DFT results

When the (0 0 1) surface of lithium calcium iron nitride LiCaFeN2 (C2/m, monoclinic) is calculated with r²SCAN, the surface energy γ is 0.91 J/m2.
We ran derived from G0W0 from HSE06 on AlSiCN (P3m1, trigonal) and found that its G0W0 correction to the HSE06 band gap is 0.77 eV.
We ran r²SCAN on TiGeO4 (P-42_1m, tetragonal) and found that its net spin moment is 0.00 μ_B/atom.
When the mercury phosphide HgP (C2/m, monoclinic) is calculated with AFQMC on cohesion (with the RPA's size correction), the AFQMC atomization energy per atom is 1.87 eV per atom and the relative correlation contribution to the cohesive energy is 82.6 %.
We ran r²SCAN on BiSc2O2 (I4/mmm) and found that its bulk modulus is 86 GPa.
When the calcium lanthanum tantalum oxide Ca2LaTaO6 (Pc, monoclinic) is calculated with r²SCAN, the net spin moment is 0.00 μ_B/atom.
We ran GGA-PBEsol on the titanium chromium germanide Ti4Cr2Ge5 (Ibam, orthorhombic) and found that its atomic volume is 14.4 Å³/atom.
When the gadolinium uranium selenide GdUSe4 (Imm2, orthorhombic) is calculated with r²SCAN (remark: the magnetic order is undecided), the net spin moment is 1.53 μ_B/atom.
We ran GW (G0W0 from HSE06) on AgAlSeS (Cc) and found that its calculated bandgap is 3.21 eV.
We ran r2SCAN+U on monoclinic Gd2MoO6 (remark: the magnetic order is undecided) and found that its maximum local magnetic moment is 6.84 μ_B, its saturation magnetization is 0.00 T and its FM stabilisation energy against the most favourable competing order is -2 meV per magnetic atom.
When the calcium vanadium oxide CaV2O4 (Fddd, orthorhombic) is calculated with r2SCAN+U, the atomic volume is 12.0 Å³/atom. In the lab, CaV2O4 (Pnma) shows a volume of 10.54 Å³/atom (diffraction).
When the scandium tin antimonide Sc2SnSb (Cmcm, orthorhombic) is calculated with optB86b-vdW, the net spin moment is 0.00 μ_B/atom.
When Sr4CoSbO8 (Cmmm, orthorhombic) is calculated with harmonic phonons (r2SCAN, with PBEsol+U's Born charges), the softest optical mode frequency at the Γ point (r2SCAN, negative for an unstable mode) is -21 cm-1, the highest Γ-point phonon frequency without LO-TO splitting (r2SCAN) is 752 cm-1, the lowest cell-doubling phonon frequency (r2SCAN, negative if imaginary) is -22 cm-1, the frequency of the leading phonon instability in r²SCAN (negative, 0 if no mode is unstable) is -22 cm-1 and the upper limit of the r2SCAN phonon spectrum is 754 cm-1.
We ran r²SCAN on Mn2AlB2 MAB phase (Cmmm, orthorhombic) (spin polarization neglected) and found that its density is 5.96 g cm⁻³, its cohesive energy (E_coh) is 4.83 eV per atom and its N(EF) is 0.52 per eV per atom.
When Na2Sb4O7 (C2/c, monoclinic) is calculated with r²SCAN, the net spin moment is 0.00 μ_B/atom.
We ran r²SCAN on the aluminum oxide Al2O3 (R-3, rhombohedral) and found that its bulk modulus is 237 GPa. As measured, Al2O3 (corundum, R-3c) has a bulk modulus of 252 GPa.
We ran r2SCAN+rVV10 on Ge2TeSe (R-3m) and found that its bulk modulus is 59 GPa. In the lab, Ge2TeSe (alloy, R3m) shows a bulk modulus of 43 GPa (synchrotron powder XRD in a diamond anvil cell).
We ran r²SCAN on the zinc tin sulfide Zn2SnS4 (I-4, tetragonal) and found that its net spin moment is 0.00 μ_B/atom.
When Ti6CN3 (P21/m) is calculated with r²SCAN, the net spin moment is 0.00 μ_B/atom.
When the mercury zinc telluride HgZn3Te4 (Pmn2_1, orthorhombic) is calculated with r²SCAN, the atomic volume is 30.1 Å³/atom.
When the (111) surface of MgFePt6 (Fm-3m) is calculated with r²SCAN, the surface energy γ is 1.76 J/m2.
When CdGeO3 ilmenite (R-3, rhombohedral) is calculated with the RPA on formation and cohesion (on r2SCAN's orbitals), the RPA cohesive energy is 4.12 eV per atom and the ACFDT-RPA formation energy is -1.67 eV per atom.
We ran AFQMC on cohesion (against r2SCAN) on monoclinic MgWO4 and found that its cohesive energy correction ΔE_coh from AFQMC is -0.01 eV per atom.
When CaZnSn (P63mc) is calculated with r²SCAN, the density is 5.26 g cm⁻³, the formation energy ΔEcp relative to the most competing phases is -55 meV atom⁻¹, the cohesive energy (E_coh) is 2.86 eV per atom and the N(EF) is 0.09 per eV per atom.
When CuSbTe (Pbcn, orthorhombic) is calculated with HSE06, the calculated minimum vertical gap between the valence and conduction bands is 0.60 eV.
When defect chalcopyrite CdGa2Se4 (I-4, tetragonal) is calculated with r²SCAN, the atomic volume is 26.1 Å³/atom. As measured, it has a volume of 25.28 Å³/atom (diffraction).
We ran r²SCAN on beryl (Be3Al2Si6O18) and found that its atomic volume is 11.7 Å³/atom. In experiments on Be3Al2Si6O18 (P6/mcc), the volume is 11.63 Å³/atom (diffraction).
We ran HSE06 on Si2BP (Cc, monoclinic) and found that its calculated minimum vertical gap between the valence and conduction bands is 0.88 eV.
When the (1 0 1) surface of hafnium manganese germanide HfMnGe (Pnma, orthorhombic) is calculated with r²SCAN, the WF is 3.75 eV.
When the copper indium tin selenide CuInSnSe4 (I-4, tetragonal) is calculated with r2SCAN+rVV10, the density is 5.52 g cm⁻³, the formation energy ΔEcp relative to the most competing phases is 14 meV atom⁻¹ and the cohesive energy (E_coh) is 3.49 eV per atom. When CuInSnSe4 (tetragonal) is measured, the density is 5.58 g/cm³ (calculated from X-ray cell).
When Zr6PtSb2 (P-62m) is calculated with r²SCAN, the modulus of rigidity (G) is 65 GPa and the E-modulus is 166 GPa.
We ran r2SCAN+U on Co3(C2O4)(SeO3)2 (C2/m, monoclinic) and found that its density is 4.12 g cm⁻³ and its formation energy ΔEcp relative to the most competing phases is 102 meV atom⁻¹.